{"compound": "In3GaAs2Sb2", "space_group": "Pm", "method": "r2SCAN", "DOS within ~0.4 eV of E_F [states/eV per atom]": 0.363}
{"compound": "Ge3Si3N8", "space_group": "P-6", "system": "neutral N vacancy (next to 3 Si), 28-atom cell", "method": "PBEsol", "max. atomic spin moment m_s [μB]": 0.096}
{"compound": "gallium aluminum phosphide (Ga3Al4P7)", "space_group": "R3m", "method": "HSE06@PBE", "calculated maximum gap around the Fermi energy [eV]": 2.262, "calculated ε(lowest unoccupied) − ε(highest occupied) [eV]": 2.262}
{"compound": "vanadium rhenium boride (VReB4)", "space_group": "P-6m2", "system": "(11-20)-oriented surface, 7.1 Å thick film", "method": "PBEsol", "WF [eV]": 4.6}
{"compound": "InGaSTe", "space_group": "Pmn2_1", "system": "(100)-oriented surface, 8.2 Å thick film", "method": "PBEsol", "average nearest-neighbor distance [Å]": 2.579, "distance between the top and bottom atomic planes of the slab [Å]": 7.542, "shortest interatomic contact [Å]": 2.491}
{"compound": "WMoSSe3", "space_group": "P3m1", "system": "neutral W-on-Mo antisite, 24-atom cell", "method": "GFN1-xTB (tight binding)", "calculated maximum gap around the Fermi energy [eV]": 0.951, "calculated ε(lowest unoccupied) − ε(highest occupied) [eV]": 0.951}
{"compound": "Ga3AlP2As2", "space_group": "Cm", "system": "(010) surface, 9.9 Å film", "method": "MACE-MPA-0 (machine-learned potential)", "surface energy σ [J/m2]": 0.7}
{"compound": "strontium tin titanium oxide (Sr2SnTiO6)", "space_group": "Fm-3m", "method": "PBE", "formation enthalpy [eV atom⁻¹]": -2.6}
{"compound": "TiGaCl6", "system": "neutral Ti vacancy in a sheet, 32-atom cell", "method": "PBEsol", "E_vac − E_VBM [eV]": 7.7}
{"compound": "ordered SnS1.25Se0.75", "space_group": "P3m1", "method": "PBE", "calculated maximum gap around the Fermi energy [eV]": 0.314, "calculated ε(lowest unoccupied) − ε(highest occupied) [eV]": 0.314, "expt.": "SnS1.25Se0.75 (alloy, P-3m1): optical gap = 1.71 eV (300 K, piezoreflectance)"}
{"compound": "InNa3O2", "space_group": "Pmmm", "system": "neutral Na vacancy (12-fold site), 24-atom cell, from the pure elements", "method": "r2SCAN", "formation energy [eV]": 1.7}
{"compound": "cubic BaSnO3", "space_group": "Pm-3m", "system": "neutral Sn vacancy, 35-atom cell, from the pure elements", "method": "PBEsol", "formation energy [eV]": 10.6}
{"compound": "Ca3Ag3SbPAs", "space_group": "P-6", "method": "PET-OMAD-S+D3(BJ) (machine-learned potential)", "Hill-averaged shear modulus G_H [GPa]": 43.60, "Young's modulus E in the Hill approximation [GPa]": 109.4, "highest Γ-point phonon frequency of the simulation cell [cm^-1]": 263.7, "mixing energy relative to Ca3Ag3P2As and Ca3Ag3Sb2As in the P31m structure [meV atom⁻¹]": 9.274}
{"compound": "MnP-type palladium monosilicide", "space_group": "Pnma", "system": "(010)-oriented surface, 5.2 Å thick film", "method": "PBEsol", "DOS within ~0.2 eV of E_F [states/eV per atom]": 0.397}
{"compound": "Sn2CGe", "space_group": "R3m", "system": "(11-20) surface, 3.9 Å film", "method": "PBEsol", "E_vac − E_CBM [eV]": 4.1}
{"compound": "ordered Sn0.25Si0.75C", "space_group": "P3m1", "system": "(11-20)-oriented surface, 4.8 Å thick film", "method": "PBE", "average nearest-neighbor distance [Å]": 1.863, "distance between the top and bottom atomic planes of the slab [Å]": 3.807, "shortest interatomic contact [Å]": 1.771}